r2SCAN-L predicts that Mn2CoAl3 (P4/mmm) (-3% biaxial strain in the (001) plane) has a magnetic moment of 0.79 μ_B/atom. r²SCAN predicts that AgAl<sub>6</sub>Co<sub>5</sub> (Cmmm, orthorhombic) has a magnetic moment of 0.26 μ_B/atom. mBEEF gives CrMn<sub>2</sub>Te<sub>6</sub> (C2/m, monoclinic) a magnetic moment of 0.96 μ_B/atom. AM05 gives TlMnF3 (Pm-3m) (-1% uniaxial strain along [001]) a magnetic moment of 0.00 μ_B/atom. LDA gives FeMn (Pm-3m, cubic) a magnetic moment of 1.50 μ_B/atom. HSE12 gives orthorhombic LuNiO<sub>3</sub> a magnetic moment of 0.20 μ_B/atom. LDA gives Ni<sub>4</sub>Rh (I4/mmm, tetragonal) a magnetic moment of 0.58 μ_B/atom. r2SCAN-L predicts that TiMn2Ga (Fm-3m) (remark: doubtful) has a magnetic moment of 0.75 μ_B/atom. vdW-DF-cx predicts that L12 CoPt<sub>3</sub> ((110) biaxial strain, ε = +1%) has a magnetic moment of 0.69 μ_B/atom. As measured, unstrained Co0.25Pt0.75 (Pm-3m) has a saturation moment per atom of 0.61 μB. PBEsol predicts that KRuBi2O6 (R3) has a magnetic moment of 0.12 μ_B/atom. GAM predicts that MgMnRu4Ga2 (P4/mmm) (remark: doubtful) has a magnetic moment of 0.15 μ_B/atom. HSE06 predicts that Ba<sub>2</sub>O<sub>6</sub>RuTi (I4/mmm, tetragonal) has a magnetic moment of 0.20 μ_B/atom. LDA+U predicts that Gd<sub>2</sub>O<sub>7</sub>Si<sub>2</sub> (C2/m, monoclinic) has a magnetic moment of 1.27 μ_B/atom. LDA (VWN) predicts that Co<sub>3</sub>Pd<sub>2</sub> (P4/mmm, tetragonal) has a magnetic moment of 1.21 μ_B/atom. PBEsol gives Cs2NaMnH6 (P-3m1) (-3% biaxial strain in the (0001) plane) a magnetic moment of 0.20 μ_B/atom. PBEsol predicts that Mn4Fe2GaGe (Pmmm) has a magnetic moment of 1.42 μ_B/atom.